Computed values

1. NbAlN2 (P-3m1), neutral Nb vacancy, under +2.4% of biaxial strain in the (0001) plane (on the ordered crystal's own axes), 36-atom cell: r2SCAN+D3(BJ)-ATM+SOC density of states within about 0.4 eV of the Fermi level 0.214 states/eV per atom
2. ordered GaP0.4As0.6 (R3m), (11-20) surface plane, 5.9 Å thick layer: DFT (PBE) theoretical band gap 0.3 eV; vs measured: bulk GaP0.4As0.6 (alloy, F-43m): band gap 1.91 eV (300 K)
3. B2CTe (P3m1), ultrathin sheet, 5 ML: PBE+rVV10L (remark: doubtful) work function 3.1 eV
4. ordered Ge0.25Si0.75O2 (Immm): HSE06@PBE theoretical smallest direct gap 5.504 eV
5. HfZrGe2O8 (I-4), Ge-site Ga (GaGe) (site 2 of 2), with 25% gallium: BLYP net spin moment of the cell 1 μB, largest spin moment on one atom 0.124 μB
6. SnPtS4 (P-3m1), Sn-site Bi (BiSn), 1-in-4 doping, with +2% equibiaxial strain parallel to (0001): revPBE theoretical widest gap near the Fermi level 0.531 eV, theoretical gap between filled and empty levels 0.000 eV
7. 2H-TaS2 (P63/mmc), sheet, 3 layers: LDA (VWN) density of states within about 0.2 eV of the Fermi level 0.744 states/eV per atom
8. In3P2As (P3m1): DFT-LDA lattice constant a 4.166 Å, lattice constant c 10.21 Å, density 5.210 g/cm³, mean distance to the nearest neighbour 2.536 Å, shortest distance between two atoms 2.522 Å
9. YScInN3 (Imm2): r2SCAN+D3(BJ)-ATM lowest optical phonon at the zone centre (negative if imaginary) 125.1 cm⁻¹
10. Li2MgZrO4 (I-4m2), (100) surface plane, 8.4 Å thick layer: HSE06 hybrid DFT theoretical smallest direct gap 5.193 eV
11. 6H-zinc monosulfide: DFT (PBE) lattice constant a 3.847 Å, lattice constant c 18.87 Å, density 4.014 g/cm³, mean distance to the nearest neighbour 2.356 Å, shortest distance between two atoms 2.356 Å; vs measured: a = 3.82, c = 18.72 Å (6H), density 4.099 g/cm³ (6H)
12. InGa2Sb3 (Imm2): PET-MAD-S 1.6 (machine-learned potential) lowest optical phonon at the zone centre (negative if imaginary) 50.35 cm⁻¹